Computed values

Within DFT-PBEsol, Ga4Se2TeS3 in P1 is found to have a V/N of 23.9 Å³/atom.
Within DFT-PBEsol, HgRh2O4 in Fd-3m is found to have a V/N of 12.3 Å³/atom.
TeS in P1 (-3% biaxial strain in the (001) plane) was studied in DFT-PBEsol, where its V/N equals 25.1 Å³/atom.
Within DFT-PBEsol, cubic molybdenum in Im-3m, no. 229 is found to have a V/N of 15.4 Å³/atom. In experiments on it, the volume is 15.59 Å³/atom (diffraction).